Computed values

GGA-PBEsol predicts that AlAs3PSb3 (Pm, No. 6) has an energy of formation of 0.00 eV/atom.

GGA-PBEsol predicts that GaIn3P3Sb (Pmm2, No. 25) has an energy of formation of -0.16 eV/atom.

PBE+D3(BJ) gives Se3W (P4/ncc, No. 130) an energy of formation of -0.02 eV/atom.

PW91 predicts that Ba3S6W (Fm-3m, No. 225) (remark: doubtful: it includes the strain energy of another functional's geometry) has an energy of formation of -1.27 eV/atom.

LDA+SOC gives NaSb (P4/mmm, No. 123) (remark: doubtful: it includes the strain energy of another functional's geometry) an energy of formation of -0.33 eV/atom. As measured, NaSb (P21/c) has a formation enthalpy of -64 kJ/mol (298 K, thermochemical tables).

LDA predicts that GeO4Te (Cmmm, No. 65) has an energy of formation of -1.51 eV/atom.

rev-vdW-DF2 gives westerveldite (AsFe) an energy of formation of -0.25 eV/atom. Measurements on it find a formation enthalpy of -43.51 kJ/mol (westerveldite, 298.15 K).

GGA-PBE predicts that Pt3Ni3Ge2Si (Pm) (remark: doubtful: it includes the strain energy of another functional's geometry) has an energy of formation of -0.41 eV/atom.